Calculated properties

ZrTi3In2N2 in P3m1 / DFT-r2SCAN / bulk modulus B_0 148 GPa
spinel ZnAl2Se4 / r2SCAN+rVV10 / bulk modulus B_0 78 GPa [measured: ZnAl2Se4 (defect chalcopyrite, I-4): bulk modulus = 43.7 GPa (second-order Birch-Murnaghan fit, high-pressure X-ray diffraction)]
gamma-orthorhombic B / r2SCAN+rVV10 / bulk modulus B_0 229 GPa [measured: bulk modulus = 237 GPa (gamma-orthorhombic (B28), powder, in situ X-ray diffraction in diamond anvil cell)]
SrAg3As2 in R-3m / DFT-r2SCAN / bulk modulus B_0 45 GPa